Calculated properties

Crystal  Symmetry  Functional  Mean atomic volume [A^3/atom]  experiment
Sr₂Mn₂O₅  Pbam, No. 55  r2SCAN meta-GGA  12.5  volume = 12.58 Å³/atom (diffraction)
Mg2Cr3TiS8  R-3m  r2SCAN meta-GGA  19.2  -